First-principles data

TlKF4 [I4/mcm, No. 140] by SevenNet-0 (machine-learned potential) => mean atomic volume 16.5 A^3/atom
Hf5C2N3 [R-3m, No. 166] by PET-MAD-S 1.6 (machine-learned potential) => mean atomic volume 12.0 A^3/atom
Bi3AlN4 [P-43m] by revPBE => mean atomic volume 19.1 A^3/atom
AuBe5-type Cu5Zr by PET-OMat-S (machine-learned potential) => mean atomic volume 13.5 A^3/atom
indium (In) [I4_1/amd, No. 141] by PBE => mean atomic volume 28.4 A^3/atom [expt.: In (I4/mmm): volume = 26.02 Å³/atom (diffraction)]
MoSiAs [P4/nmm] by PET-OMAD-S (machine-learned potential) => mean atomic volume 15.1 A^3/atom
In2GeHfO7 [Cm] by PBEsol => mean atomic volume 14.0 A^3/atom
Al2SbP [P-4m2, No. 115] by PET-MAD-S 1.6 (machine-learned potential) => mean atomic volume 24.7 A^3/atom
BiFe2AsO6 [R3, No. 146], (0001) biaxial strain, ε = +3% by PET-OMat-S (machine-learned potential) => mean atomic volume 14.2 A^3/atom
Cd7S4Se3 [R3m, No. 160] by optB88-vdW => mean atomic volume 27.6 A^3/atom
TeO2Se [P4/mmm, No. 123] by PBEsol+U => mean atomic volume 20.8 A^3/atom
MgCoO2 [R-3m], at 2 GPa by SevenNet-l3i5 (machine-learned potential) => mean atomic volume 9.5 A^3/atom